First-principles data

compound; symmetry; method; result; measured
I; Fm-3m; PBE; enthalpy of formation 0.48 eV atom⁻¹; -
ZnAl₂S₄; R3m; r2SCANh; volume 19.7 Å³ per atom; ZnAl2S4 (Fd-3m): volume = 17.88 Å³/atom (diffraction)
Pb₂LaF₇; Imm2; HSE06; "computed min. direct gap 6.17 eV; density ρ 7.36 g/cm^3; energy relative to the most stable decomposition products 56 meV/atom"; -
KRaBi; F-43m; r2SCAN+rVV10; volume 50.6 Å³ per atom; -
marcasite RuP₂; -; HSE06; computed Eg 1.06 eV; optical gap = 1.0 eV (298 K, approximate, sintered sample, diffuse reflectance)
Na₂PdF₄; P2₁/c; HSE06; computed Eg 3.43 eV; -
Dy2WOsB4; Pmn21; PBE; "shear modulus 129 GPa; elastic modulus (E) 318 GPa"; -
RbFe₂S₃; Cmcm; r2SCAN; "density ρ 3.36 g/cm^3; energy relative to the most stable decomposition products -41 meV/atom; energy of cohesion 4.09 eV atom⁻¹"; -
RbCrF₄; P4/mbm; r2SCAN+U+rVV10; "maximum atomic magnetic moment μ_max 2.36 μ_B; saturation magnetization 0.00 T; E(lowest non-FM order) − E(FM) -8 meV per magnetic atom"; -
LiZnBO₃; P-1; r2SCAN; volume 9.9 Å³ per atom; -
Cs₂LiPtCl₆; P4/mmm; r2SCAN+rVV10; volume 26.0 Å³ per atom; -
SrBiSe2F; P4/nmm; r2SCAN+rVV10; enthalpy of formation -1.98 eV atom⁻¹; -
NaCuMnS₂; P4/nmm; r2SCAN; magnetization M 0.00 μ_B/atom; -
TiO₂; P6₃/mmc; PBE; "density ρ 1.45 g/cm^3; energy of cohesion 6.84 eV atom⁻¹"; TiO2 (rutile, P42/mnm): density = 4260 kg/m³, or 4.26 g/cm³ (298 K), cohesive energy = 6.5805 eV per atom (0 K)
Mn2FeO6; P3; r2SCAN+U; "density ρ 5.18 g/cm^3; energy relative to the most stable decomposition products 95 meV/atom"; -
Ta₂AlC MAX phase; P6₃/mmc; r2SCAN; volume 14.3 Å³ per atom; -
oP10-FeB₄; -; r2SCAN; computed Eg 0.00 eV; band gap = 0 eV (a metal, no gap)
Li₂TiTe₃; C2/m; HSE06; computed min. direct gap 0.74 eV; -
Cr₂VO₅; Cc; r2SCAN+U; enthalpy of formation -2.38 eV atom⁻¹; -
MnNb₃O₆; Immm; PBE; volume 11.9 Å³ per atom; volume = 11.77 Å³/atom (298 K, diffraction)
Fe₃Ni; P4/mbm; r2SCAN; "maximum atomic magnetic moment μ_max 2.94 μ_B; saturation magnetization 2.28 T; absolute value of the spin polarization at EF 61 %; E(lowest non-FM order) − E(FM) 120 meV per magnetic atom"; -
Mn5Co3Sb4; P-43m; r2SCAN; "density ρ 7.69 g/cm^3; energy relative to the most stable decomposition products 65 meV/atom; energy of cohesion 3.51 eV atom⁻¹; DOS at the Fermi level 0.35 per eV per atom"; -
Cs₅MnS₄; I-4; PBE; enthalpy of formation -0.97 eV atom⁻¹; -
YBe2F7; Cmmm; PBE; computed Eg 7.56 eV; -